| Formula | Symmetry | System | expt. | Theory | Remark | Result |
|---|---|---|---|---|---|---|
| orthorhombic Hf3MoN4 | Imm2, #44 | - | - | r2SCAN | - | average volume per atom 11 Å3/atom |
| Se4SnZr | - | sheet | - | SCAN | doubtful | work function Φ 6.2 eV |
| cadmium telluride | - | -0.5% uniaxial strain parallel to [001] | unstrained CdTe (F-43m): volume 34.01 Å³/atom (diffraction) | SCAN | - | average volume per atom 34 Å3/atom |
| trigonal GeP2Pb | P3m1, #156 | - | - | LDA | - | average volume per atom 27 Å3/atom |